Q: What does r2SCAN meta-GGA give for FeCr3S6 in P-1?
A: The mean atomic volume is 18.1 Å^3/atom.

Task: estimate the r2SCAN+rVV10 result for VTl2LiBr6 in C2/m.
Answer: mean atomic volume 28.1 Å^3/atom

Task: estimate the r2SCAN meta-GGA result for TaLiS2 in R3m.
Answer: mean atomic volume 15.7 Å^3/atom

Experimentally, CaH4B2O6 (C2/c) has a volume of 8.18 Å³/atom (diffraction).
Task: estimate the r2SCAN+rVV10 result for vimsite (CaH4B2O6).
Answer: mean atomic volume 8.0 Å^3/atom

In experiments on CePtSn (Pna21), the volume is 23.07 Å³/atom (diffraction).
Q: What does r2SCAN meta-GGA give for CePtSn in Pnma?
A: The mean atomic volume is 23.4 Å^3/atom.

Q: What does r2SCAN+rVV10 give for Co2SeI2 in I-4m2?
A: The mean atomic volume is 28.7 Å^3/atom.

Q: What does r2SCAN meta-GGA give for Zn4RbSbAs2 in R-3m?
A: The mean atomic volume is 24.1 Å^3/atom.

In the lab, Ga2TeSe2 (I41md) shows a volume of 28.26 Å³/atom (diffraction).
Task: estimate the DFT (PBE) result for Ga2TeSe2 in Cc (no spin).
Answer: mean atomic volume 28.0 Å^3/atom

Task: estimate the r2SCAN meta-GGA result for TiGeO4 in Cmmm.
Answer: mean atomic volume 9.9 Å^3/atom

Q: What does r2SCAN meta-GGA give for Hg15Mn2O3 in P1?
A: The mean atomic volume is 22.2 Å^3/atom.

In experiments on TiO2 (Pbca), the volume is 10.72 Å³/atom (diffraction).
Q: What does r2SCANh give for brookite (TiO2)?
A: The mean atomic volume is 10.6 Å^3/atom.

Task: estimate the r2SCAN meta-GGA result for LaCa4SbTe4 in Cmmm.
Answer: mean atomic volume 33.3 Å^3/atom

Measurements on Cs2Pd3S4 (C2/m) find a volume of 25.94 Å³/atom (diffraction).
Task: estimate the DFT (PBE) result for Cs2Pd3S4 in Fmmm.
Answer: mean atomic volume 28.3 Å^3/atom

Task: estimate the r2SCAN meta-GGA result for CdZnC2O6 in R-3.
Answer: mean atomic volume 10.4 Å^3/atom

Task: estimate the r2SCAN+rVV10 result for half-Heusler BiMgLi.
Answer: mean atomic volume 25.5 Å^3/atom

Experiment gives FePO4 (P3121) a volume of 13.62 Å³/atom (173 K, diffraction).
Task: estimate the r2SCAN+U result for FePO4 in Cc.
Answer: mean atomic volume 14.4 Å^3/atom

Q: What does r2SCAN meta-GGA give for SnCo2S4 in I-42m?
A: The mean atomic volume is 21.5 Å^3/atom.

Task: estimate the r2SCAN+rVV10 result for CaKP in F-43m.
Answer: mean atomic volume 30.4 Å^3/atom

Q: What does r2SCAN meta-GGA give for In3Ru in P42/mnm?
A: The mean atomic volume is 22.5 Å^3/atom.

In experiments on Zr3N4 (I-43d), the volume is 10.94 Å³/atom (diffraction).
Q: What does DFT (PBE) give for Zr3N4 in C2/m?
A: The mean atomic volume is 13.7 Å^3/atom.

Task: estimate the r2SCAN+rVV10 result for BaScF5 in P4/nmm.
Answer: mean atomic volume 13.9 Å^3/atom

Task: estimate the r2SCAN meta-GGA result for HfFe6Al6 in C2/m.
Answer: mean atomic volume 13.7 Å^3/atom

Q: What does r2SCAN+U give for CrPdRbF6 in Amm2?
A: The mean atomic volume is 16.0 Å^3/atom.

Task: estimate the r2SCAN+rVV10 result for B4O5S in P21/m.
Answer: mean atomic volume 12.1 Å^3/atom